DFT results

At the PBE level, ZrCo2B (space group #166) shows a density of 7.41 g/cm^3, a decomposition energy (negative if stable) of 296 meV per atom, a cohesive energy of the solid of 5.87 eV atom⁻¹ and a D(E_F) of 0.59 per eV per atom.
According to r2SCAN, Cs2LiYSb2 (space group #72) has a magnetization M of 0.00 μ_B/atom.
At the r2SCAN level, Be2ReO3(CN)3 (space group #146) shows a maximum local magnetic moment of 0.58 Bohr magnetons, a J_s of 0.00 T and an energy gain of the FM state over the most stable alternative spin configuration of -36 meV per magnetic atom.
According to r2SCAN, TaCuSi2 (space group #129) has an E_form of -0.36 eV atom⁻¹.
According to r2SCAN+rVV10, EuCu4As2 (space group #166) has a magnetization M of 0.98 μ_B/atom.
According to r2SCAN, Sr2GaTcO6 (space group #123) has an E_form of -2.44 eV atom⁻¹.
According to r2SCAN+rVV10, LuHBr2 (space group #194) has a density of 6.67 g/cm^3, a decomposition energy (negative if stable) of -33 meV per atom and a cohesive energy of the solid of 4.14 eV atom⁻¹.
At the r2SCAN level, YSF (space group #194) shows a computed direct band gap of 3.69 eV.
At the r2SCAN+U level, Sr4Co2Fe2O11 (space group Fmmm) shows a maximum local magnetic moment of 3.71 Bohr magnetons, a J_s of 0.00 T and an energy gain of the FM state over the most stable alternative spin configuration of -88 meV per magnetic atom.
According to r2SCAN, Cs3CrO4F (space group #140) has a volume per atom of 21.9 Å³/atom.
According to r2SCAN, LiMn2Ge (space group #225) has a density of 5.63 g/cm^3, a cohesive energy of the solid of 3.15 eV atom⁻¹ and a D(E_F) of 0.32 per eV per atom.
According to HSE06, Li3TeF (space group Pm-3m) has a computed direct band gap of 3.58 eV.
According to r2SCAN, RuBe2 (space group #189) has a density of 6.94 g/cm^3, a cohesive energy of the solid of 5.06 eV atom⁻¹ and a D(E_F) of 0.10 per eV per atom.
According to r2SCAN, CeCoAl (space group #12) has a volume per atom of 18.4 Å³/atom.
At the r2SCAN+U level, MnSeO3 (space group Pnma) shows a maximum local magnetic moment of 4.27 Bohr magnetons, a J_s of 0.00 T and an energy gain of the FM state over the most stable alternative spin configuration of -14 meV per magnetic atom. When it is measured, the ordered moment is 4.64 μB (for Mn, 2.6 K, neutron powder diffraction).
According to PBE, U3IrPt2Sn3 (space group P-62m) has a density of 13.89 g/cm^3, a decomposition energy (negative if stable) of 26 meV per atom, a cohesive energy of the solid of 5.67 eV atom⁻¹ and a D(E_F) of 2.06 per eV per atom.
At the HSE06 level, NaBe2B (space group #225) shows a computed band gap of 0.00 eV.
At the r2SCAN+U level, Ac2NiCoO6 (space group #164) shows a maximum local magnetic moment of 1.61 Bohr magnetons, a J_s of 0.29 T and an energy gain of the FM state over the most stable alternative spin configuration of 10 meV per magnetic atom.
At the r2SCAN+rVV10 level, Pb2PdI6 (space group #14) shows a density of 6.55 g/cm^3, a decomposition energy (negative if stable) of 61 meV per atom and a cohesive energy of the solid of 2.67 eV atom⁻¹.
At the PBEsol, on the structure from HSE06, of the electrons alone, at long wavelengths level, CaSiN2 (space group #122) shows a refractive index n (PBEsol) of 2.246 and a PBEsol birefringence of 0.023.
According to r2SCAN, RaAgF6 (space group #2) has a density of 6.11 g/cm^3, a decomposition energy (negative if stable) of -55 meV per atom and a cohesive energy of the solid of 3.44 eV atom⁻¹.
At the r2SCAN level, KOs2In9 (space group #191) shows an E_form of -0.07 eV atom⁻¹.
According to r2SCAN, CsKCrO4 (space group P3m1) has a magnetization M of 0.00 μ_B/atom.
According to vdW-DF3-opt2, Sr3CdCl8 (space group R-3m) has a computed direct band gap of 2.88 eV.